Computed values

DFT-r2SCAN run on Sc₃Ge (Pm3̄m, No. 221) finished: volume = 20.8 Å³ per atom
r²SCANh run on Cs₂PbO₂ (P1̄, No. 2) finished: volume = 28.7 Å³ per atom
DFT-r2SCAN run on Mg2Cu3Si (P63/mmc) finished: volume = 14.0 Å³ per atom
DFT-r2SCAN run on La₃Ga₃Al₂SnO₁₄ (P321, No. 150) finished: volume = 13.1 Å³ per atom
r²SCAN+rVV10 run on GaSiO₃ (P3̄1m, No. 162) finished: volume = 11.3 Å³ per atom
DFT-r2SCAN run on AlTi₂O₅ (C2/m, No. 12), without spin polarization finished: volume = 10.8 Å³ per atom
DFT-r2SCAN run on Tm₄B₆O₁₅ (C2/c, No. 15) finished: volume = 9.2 Å³ per atom
DFT-r2SCAN run on Sr₆Sn₂ON (Fm3̄m, No. 225) finished: volume = 27.9 Å³ per atom
r²SCAN+D4 run on Si₅Te₆ (R3̄m, No. 166) finished: volume = 25.0 Å³ per atom
r²SCAN+U run on Pb₂MnWO₆ (Fm3̄m, No. 225) finished: volume = 13.3 Å³ per atom
DFT-r2SCAN run on BaNd2ZnS5 (I4/mcm) finished: volume = 23.6 Å³ per atom [experiment: volume 23.24 Å³/atom (diffraction)]
r²SCANh run on CdZn₃O₄ (P3m1, No. 156) finished: volume = 12.7 Å³ per atom
r²SCAN+rVV10 run on Cu2CdSnSeS3 (Cm) finished: volume = 21.7 Å³ per atom
DFT-r2SCAN run on CaPdIn₄ (Pmma, No. 51) finished: volume = 23.7 Å³ per atom
DFT-r2SCAN run on Hg₂SeS (P3₂21, No. 154) finished: volume = 26.7 Å³ per atom
r²SCAN+U run on Mg₂Mn(PO₄)₂ (P2₁/c, No. 14) finished: volume = 12.7 Å³ per atom [experiment: volume 12.46 Å³/atom (diffraction)]